Computed values

formula  symmetry  case  experiment  method  remark  result
rhombohedral AgNO₃  R3c  -  AgNO3 (Pbca): volume 12.97 Å³/atom (diffraction)  PBEsol  -  cell volume per atom 12.8 Å3/atom
Pb3Sn2Se4Te  R3m  -  -  r2SCAN  doubtful: the cell's symmetry or starting geometry may have kept it from a lower structure  average nearest-neighbor distance 3.022 Å; shortest Sn–neighbor distance in the first coordination shell 2.962 Å; longest Sn bond length in the first coordination shell 3.124 Å
orthorhombic La-Ga compound La₅Ga  Cmmm  -  -  PBEsol  doubtful: it relaxed to a cell whose proportions differ from the given one's by over 8%; without LO-TO splitting  highest phonon wavenumber at q = 0 (without LO–TO splitting) 109 1/cm
monoclinic Co-Pd-Ni compound Co₂PdNi₂  C2/m  -  -  PBEsol  -  ΔH_f 0.05 eV/atom
tetragonal Ag₂TlBSe₄  I4̄  -  -  PBEsol  -  compression modulus 62 GPa
tetragonal yttrium vanadium germanide YV₂Ge₂  I4/mmm  -  -  OFR2  -  near-Fermi-level density of states (DOS, window half-width ≈ 0.2 eV) 0.369 states/eV per atom
GaN  R3m  at 2.5 GPa  GaN (wurtzite, P63mc) at ambient pressure: static permittivity 9  r2SCAN  -  low-frequency dielectric constant 9.7
tetragonal Co-Ni-Al compound Co₂NiAl  P4/mmm  -  -  HSE03  without LO-TO splitting  highest phonon wavenumber at q = 0 (without LO–TO splitting) 337 1/cm
triclinic InPS₃Se  P1  -1.5% uniaxial deformation along [001]  -  PBEsol  without LO-TO splitting  highest phonon wavenumber at q = 0 (without LO–TO splitting) 538 1/cm
monoclinic Fe-Pt-Ni compound Fe₂Pt₃Ni  C2/m  -  -  PBEsol  -  near-Fermi-level density of states (DOS, window half-width ≈ 0.2 eV) 0.927 states/eV per atom; spin polarisation in the vicinity of the Fermi level -48.42 %; Hill shear modulus 101.1 GPa; Hill-averaged Young's modulus 264.8 GPa; largest atomic spin magnetic moment 3.018 μB; Poisson's ratio (Voigt–Reuss–Hill average) 0.310
orthorhombic InGeGaTe₃  Fmm2  -  -  HSE06  -  cell volume per atom 28.0 Å3/atom
ZrPtS2Se2  Pm  -  -  optB86b-vdW  -  cell volume per atom 21.7 Å3/atom